{"compound": "Fe14AlGe", "space_group": "No. 65", "method": "DFT-r2SCAN", "Al local moment [μB]": -0.15, "Ge local moment [μB]": -0.11}
{"compound": "ZrNiAl", "space_group": "No. 62", "method": "DFT-r2SCAN", "Ni quadrupolar coupling magnitude [MHz]": 13.7, "maximum nickel nuclear quadrupole resonance (NQR) frequency [MHz]": 7.46, "aluminum electric field gradient (Vzz) [×10²¹ V/m²]": -1.10, "η of the EFG at Al": 0.89, "Al quadrupolar coupling magnitude [MHz]": 3.91, "maximum aluminum nuclear quadrupole resonance (NQR) frequency [MHz]": 1.05}
{"compound": "Ni6CuAl5", "space_group": "No. 71", "method": "DFT-r2SCAN", "spectral extent of optical hyperbolicity [eV]": 0.00, "average interband ε₂ between 800 and 2500 nm": 11}
{"compound": "Ag2MgCr2O8", "space_group": "No. 38", "method": "DFT-r2SCAN", "m*_DOS (electrons) [m_e]": 3.6, "effective density of states in the conduction band at room temperature [cm⁻³]": 1.7e+20, "energy separation to the next conduction band [eV]": 0.05, "hole eff. mass [m_e]": 4.1, "density-of-states mass md* for holes [m_e]": 3.7, "effective DOS Nv (T = 300 K) [cm⁻³]": 1.8e+20}
{"compound": "Cs2ZrW3O12", "space_group": "No. 5", "method": "DFT-HSE06", "calculated band gap Eg [eV]": 4.4, "expt.": "CsZr0.5W1.5O6 (alloy, Fd-3m): band gap = 3.5 eV (diffuse reflectance)"}
{"compound": "Y2Rh5B2Sb", "space_group": "No. 127", "method": "DFT-r2SCAN", "number of 4d electrons per yttrium atom in filled states": 2.0, "occupied Y 4d band center relative to the Fermi level [eV]": -3.53, "number of 4d electrons per rhodium atom in filled states": 8.3, "occupied Rh 4d band center relative to the Fermi level [eV]": -3.25, "number of 2p electrons per boron atom in filled states": 2.4, "occupied B 2p band center relative to the Fermi level [eV]": -4.31}
{"compound": "AgAu9In2", "space_group": "No. 123", "method": "DFT-r2SCAN", "stiffness matrix element C11 [GPa]": 146, "stiffness matrix element C12 [GPa]": 126, "stiffness matrix element C13 [GPa]": 125, "stiffness matrix element C33 [GPa]": 142, "stiffness matrix element C44 [GPa]": 19.9, "stiffness matrix element C66 [GPa]": 19.5}
{"compound": "Rb6Au2OCl2", "space_group": "No. 12", "method": "r²SCAN+rVV10", "mean Bader atomic volume of rubidium [Å^3]": 29.0, "mean Bader atomic volume of gold [Å^3]": 51.7, "mean Bader atomic volume of oxygen [Å^3]": 22.2, "mean Bader atomic volume of chlorine [Å^3]": 38.3}
{"compound": "NiRh6Ir", "space_group": "No. 123", "method": "DFT-r2SCAN", "shortest Ni–Rh bond length [angstrom]": 2.66, "dNN(Rh–Rh) [angstrom]": 2.66, "shortest Rh–Ir bond length [angstrom]": 2.67}
{"compound": "VW2Mo", "space_group": "No. 123", "method": "DFT-r2SCAN", "real part of the dielectric constant at a wavelength of 633 nm": -2.0, "imaginary relative permittivity (2nk) at 633 nm": 25}
{"compound": "La2AlSn", "space_group": "No. 11", "method": "DFT-r2SCAN", "number of 5s electrons per tin atom in filled states": 1.3, "occupied Sn 5s band center relative to the Fermi level [eV]": -7.36, "number of 5p electrons per tin atom in filled states": 2.9, "occupied Sn 5p band center relative to the Fermi level [eV]": -2.02}
{"compound": "MnIn4SnSe8", "space_group": "No. 160", "method": "r²SCAN+rVV10", "PDOS(EF) of manganese 3d orbitals per eV per atom of Mn": 0.090, "PDOS(EF) of indium 5s orbitals per eV per atom of In": 0.038, "PDOS(EF) of indium 5p orbitals per eV per atom of In": 0.016, "PDOS(EF) of tin 5s orbitals per eV per atom of Sn": 0.13, "PDOS(EF) of tin 5p orbitals per eV per atom of Sn": 0.073, "PDOS(EF) of selenium 4p orbitals per eV per atom of Se": 0.063}
{"compound": "Tl2MnCrS4", "space_group": "No. 70", "method": "r²SCAN+rVV10", "calculated band gap Eg [eV]": 0.5}
{"compound": "Ba6Te5Se", "space_group": "No. 12", "method": "r²SCAN+rVV10", "shear modulus of elasticity [GPa]": 19.3, "Young's modulus [GPa]": 48.6, "Poisson's ratio ν": 0.26, "ρ [g/cc]": 5.08, "K [GPa]": 33.5, "universal anisotropy factor AU": 1.5}
{"compound": "Rb3Sc3HfSe8", "space_group": "No. 166", "method": "r²SCAN+rVV10", "average QTAIM charge of Rb [e]": 0.80, "average QTAIM charge of Sc [e]": 1.82, "average QTAIM charge of Hf [e]": 2.13, "average QTAIM charge of Se [e]": -1.25}
{"compound": "K2Ag2NpTe4", "space_group": "No. 12", "method": "r²SCAN+rVV10", "effective mass of electrons [m_e]": 4.10}
{"compound": "SrFeBP2O8(OH)2", "space_group": "C2/c", "method": "r²SCAN+U", "TN [K]": 33, "molecular-field ordering temperature [K]": 64, "asymptotic Curie temperature [K]": -64, "magnon band width [meV]": 6.6, "maximum magnon velocity [km s⁻¹]": 4.6, "lowest magnon velocity [km s⁻¹]": 0.40}
{"compound": "TlIn2Ga3I6", "space_group": "No. 12", "method": "r²SCAN+rVV10", "mean Bader atomic volume of thallium [Å^3]": 33.0, "mean Bader atomic volume of indium [Å^3]": 31.7, "mean Bader atomic volume of gallium [Å^3]": 24.6, "mean Bader atomic volume of iodine [Å^3]": 46.7}
{"compound": "YNi2Sn2", "space_group": "C2/m", "method": "DFT-r2SCAN", "cell volume per atom [A^3/atom]": 19}
{"compound": "NaSc(BH4)4", "space_group": "No. 63", "method": "DFT-r2SCAN", "m*_DOS (electrons) [m_e]": 2.8, "effective density of states in the conduction band at room temperature [cm⁻³]": 1.2e+20, "energy separation to the next conduction band [eV]": 0.00, "hole eff. mass [m_e]": 4.2, "density-of-states mass md* for holes [m_e]": 3.5, "effective DOS Nv (T = 300 K) [cm⁻³]": 1.7e+20}
{"compound": "La2Ni7Al3", "space_group": "No. 10", "method": "DFT-r2SCAN", "unscreened Drude plasma energy [eV]": 3.60, "lowest bare plasma energy over all polarisations [eV]": 3.27, "lowest plasmon energy ħω_pl [eV]": 14.17, "plasmonic FOM (−Re ε/Im ε) at 633 nm": 0.41, "fraction of incident sunlight absorbed by an opaque specimen [%]": 37, "VLT (10 nm film) [%]": 29}
{"compound": "BiMg2InO6", "space_group": "No. 146", "method": "DFT-r2SCAN", "calculated band gap Eg [eV]": 1.7}
{"compound": "Nb6CoSn2", "space_group": "No. 189", "method": "DFT-r2SCAN", "formation enthalpy [eV per atom]": -0.1}
{"compound": "PbZr3O8", "space_group": "No. 121", "method": "GW (G0W0 from r²SCAN)", "calculated band gap Eg [eV]": 3.8}